LaMnRuSi2 (space group I-4m2) by DFT-LDA => net magnetization 0.4 μB/atom
Ta2TiWCo8 (space group P-4m2) by vdW-DF => net magnetization 0.3 μB/atom
D03 Mn3Si, ε_[111] = -1%, uniaxial by DFT-LDA => net magnetization 0.4 μB/atom
Bi2Cr2Ra (space group I4/mmm) by TPSS => net magnetization 0.0 μB/atom
Ni3O8RuSr (space group R-3m) by r2SCAN meta-GGA => net magnetization 0.5 μB/atom
FeCo2Pd5 (space group Cmmm) by DFT (PBEsol) => net magnetization 1.1 μB/atom
CoNi4Si3Y2 (space group P-4m2) by TPSS => net magnetization 0.2 μB/atom
C2Ga2MnV3 (space group P-6m2) by optPBE-vdW => net magnetization 0.3 μB/atom
Au4Ni3 (space group I4/mmm), ε_[100] = +1.2%, uniaxial by DFT (PBEsol) => net magnetization 0.1 μB/atom
hexagonal FeGe (space group P6/mmm), +0.8% uniaxial strain along [11-20] by AM05 => net magnetization 0.6 μB/atom [lab value: unstrained FeGe (cubic B20, P213): saturation moment per atom = 0.5 μB]
AgCoCuW (space group F-43m) by WC (remark: doubtful) => net magnetization 0.2 μB/atom
Cr2Fe (space group P-3m1) by DFT (PBEsol) => net magnetization 0.7 μB/atom
Ni3AgO4 (space group Fm-3m) by PBE+U => net magnetization 0.5 μB/atom
MoClI3 (space group P63mc) by r2SCAN+D3(BJ) => net magnetization 0.4 μB/atom
Fe3Ni5 (space group R-3m), -1.6% biaxial strain in the (0001) plane by DFT (PBEsol) => net magnetization 1.3 μB/atom
CoMn3 (space group Immm) by DFT (PBEsol) => net magnetization 1.3 μB/atom